According to r²SCAN-L, BaFeRhO<sub>6</sub> (P312) (pressure: 1.5 GPa) (remark: doubtful) has a largest spin moment on one atom of 2.041 μB.
According to r2SCAN, YRu3B2 (P6/mmm) has a density of states within about 0.2 eV of the Fermi level of 0.601 states/eV per atom.
According to OFR2, ZrTaSe2Te2 (P-3m1) (at 0.5 GPa) has a calculated band gap of 0.0 eV.
At the PBEsol level, GaInO<sub>3</sub> (R3m) (remark: doubtful: the cell is unstable against strain in DFT) shows an elastic constant C11 of 140.3 GPa, an elastic constant C12 of 184.4 GPa, an elastic constant C13 of 122.6 GPa, an elastic constant C33 of 166.3 GPa and an elastic constant C44 of 28.89 GPa.
According to PBEsol+SOC, Fe5Mn3 (I4/mmm) has a net moment of 1.6 μB per atom.
According to r²SCAN+D3(BJ), C<sub>14</sub>H<sub>4</sub>S<sub>12</sub> (P-1) (uniaxial strain ε = +2% along [010]) has a volume of 15 Å³ per atom. In experiments on unstrained C14H4S12 (P-1), the volume is 15.67 Å³/atom (292 K, diffraction).
According to PBEsol, Ba<sub>2</sub>SnTe<sub>3</sub> (C2/c) (-0.75% biaxial strain parallel to (001)) (remark: doubtful) has a mean electron mass of 0.52 electron masses.
At the MACE-MPA-0 (machine-learned potential) level, PdPt<sub>2</sub>NiGe<sub>2</sub> (P3m1) shows a bulk modulus of 144 GPa.
At the LAK level, Pd<sub>6</sub>BBi<sub>2</sub> (Fm-3m) shows a density of states within about 0.2 eV of the Fermi level of 0.431 states/eV per atom.
According to HSE12+SOC, BaSnS<sub>3</sub> (Cmcm) has a mean electron mass of 0.21 electron masses.
At the r2SCAN level, Ti3NbFe (C2/m) (at 4 GPa) shows a lattice constant a of 15.60 Å, a lattice constant b of 2.973 Å, a lattice constant c of 6.687 Å, a density of 6.417 g/cm³, a mean distance to the nearest neighbour of 2.578 Å and a shortest distance from Fe to its first shell of neighbours of 2.506 Å.
At the HSE06 level, GaVO4 (I41/amd) shows an onset of strong absorption (10 per μm) of 4.960 eV, a reflectance at 589 nm of 12.59 %, a refractive index at 589 nm of 2.100, an extinction coefficient at 589 nm of 0.000, a refractive index at 193 nm of 2.198 and an extinction coefficient at 193 nm of 0.856.